Calculated properties

With DFT (r2SCAN), we obtain for MnFe3 [C2/m] (at 2 GPa) a magnetization M of 2.81 μB per atom.
Calculations on CoFeO₂ [P3m1] (-0.75% uniaxial strain along [0001]) with vdW-DF-C09 yield a magnetization M of 1.67 μB per atom.
Calculations on NbO₆RuSr₂ [P4/mbm] with RPBE yield a magnetization M of 0.12 μB per atom.
Calculations on TiCrN2 [R-3m] (at 4.5 GPa) with DFT-PBEsol yield a magnetization M of 0.50 μB per atom.
With HSE03, we obtain for FeOCl [P2/c] (-0.5% uniaxial strain along [100]) a magnetization M of 0.00 μB per atom.
With TPSS, we obtain for CuMnO₂ [P1̄] a magnetization M of 0.00 μB per atom.
Calculations on MoTe₄Ti [P4/mmm] (+1.5% biaxial strain in the (001) plane, other dimensions held) with WC yield a magnetization M of 0.42 μB per atom.
Calculations on BiMn₂O₇V [Cm] with DFT-PBE yield a magnetization M of 0.73 μB per atom.
With DFT (LDA), we obtain for manganese diselenide [Pa3̄] a magnetization M of 0.34 μB per atom. Measurements on MnSe2 (P-3m1) find a saturation moment per atom of 1.3 μB (monolayer, film, approximate, MBE-grown on GaSe-seeded GaAs).
With DFT (r2SCAN), we obtain for VSnS3Se [P3m1] a magnetization M of 0.17 μB per atom.
Calculations on FeCoPtNi [Pmmm] with DFT-PBE yield a magnetization M of 1.40 μB per atom. Measurements on FeCoPtNi (alloy, Fm-3m) find a saturation moment per atom of 1.452 μB (50 K, isothermal magnetization).
Calculations on MnPTe₃ [C2/m] with PBE+D2 yield a magnetization M of 0.00 μB per atom.
Calculations on BiFe₃Ga [R3̄m] (-1.6% biaxial strain in the (0001) plane) with DFT-PBE yield a magnetization M of 1.24 μB per atom.
Calculations on Al₂Co₉Ge [P3̄m1] with DFT-PBE yield a magnetization M of 0.89 μB per atom.
Calculations on MoS₂Se₂V [P6̄m2] with DFT-PBE yield a magnetization M of 0.14 μB per atom.
Calculations on A-type praseodymium sesquioxide (-2% biaxial strain in the (10-10) plane) with DFT-PBE yield a magnetization M of 0.80 μB per atom.
With revPBE, we obtain for Mn₃NSn [Pm3̄m] (on the lattice of Mn3GaN) a magnetization M of 0.43 μB per atom. In the lab, unstrained Mn3NSn (perovskite, Pm-3m) shows a saturation moment per atom of 0.396 μB (ferromagnetic, per Mn atom).
Calculations on O₆RuSr₂Ti [P4/mmm] (+0.8% biaxial strain in the (001) plane) with DFT (r2SCAN) (remark: doubtful) yield a magnetization M of 0.20 μB per atom.
With SCAN, we obtain for Pb2SbVO6 [Pmm2] a magnetization M of 0.13 μB per atom.
With WC, we obtain for Cu₃O₁₂Si₄ [Im3̄] a magnetization M of 0.05 μB per atom.
With DFT-PBEsol, we obtain for CuMnSb [I4̄m2] (+3% uniaxial strain along [110], other dimensions held) a magnetization M of 0.00 μB per atom.
With PBE+U, we obtain for EuGd₂S₄ [I4̄2d] a magnetization M of 3.00 μB per atom.
Calculations on Co₂K₇O₆Rb [C2/m] with PBE+U yield a magnetization M of 0.38 μB per atom.
Calculations on AgC₂FeO₆ [R3̄] with LDA+U (remark: not the ground state) yield a magnetization M of 0.50 μB per atom.